{"compound": "trigonal Ba3HfZr2O9", "space_group": "P-3m1, no. 164", "method": "HSE", "volume [Å^3/atom]": 14.7}
{"compound": "hexagonal diamond Sn", "space_group": "P63/mmc", "method": "GGA-PBEsol", "volume [Å^3/atom]": 34.9, "experimental value": "Sn (I41/amd): volume 27.06 Å³/atom (298 K, diffraction)"}
{"compound": "rhombohedral BaBi2ZrO6", "space_group": "R-3, no. 148", "method": "GGA-PBEsol", "volume [Å^3/atom]": 17.2}
{"compound": "Mg4ZnS2TeSe2", "space_group": "Cm", "method": "MACE-MPA-0 (machine-learned potential)", "volume [Å^3/atom]": 26.2}
{"compound": "Pt2SSe", "space_group": "P-4m2", "system": "-1% uniaxial strain along [110]", "method": "r²SCAN", "volume [Å^3/atom]": 20.1}
{"compound": "tetragonal ScCuTe2", "space_group": "P-421m, no. 113", "method": "r²SCAN", "volume [Å^3/atom]": 25.2}
{"compound": "tetragonal Ni5GeAl", "space_group": "P4/mmm, no. 123", "method": "HSE", "remark": "doubtful: it relaxed to a cell whose proportions differ from the given one's by over 8%", "volume [Å^3/atom]": 12.0}
{"compound": "tetragonal Zr2N", "space_group": "I41/amd, no. 141", "method": "GGA-PBEsol", "volume [Å^3/atom]": 16.0}
{"compound": "tetragonal SrPt2ZnIn", "space_group": "I-4m2, no. 119", "method": "LDA", "volume [Å^3/atom]": 20.3}
{"compound": "cubic La3AlS", "space_group": "Pm-3m, no. 221", "method": "MACE-MPA-0 (machine-learned potential)", "volume [Å^3/atom]": 32.7}
{"compound": "MgLaCu2", "space_group": "P63/mmc", "method": "GGA-PBEsol", "volume [Å^3/atom]": 20.0}
{"compound": "rhombohedral SrIrZn2", "space_group": "R3m, no. 160", "system": "-3% biaxial strain in the (0001) plane", "method": "SG4", "volume [Å^3/atom]": 20.8}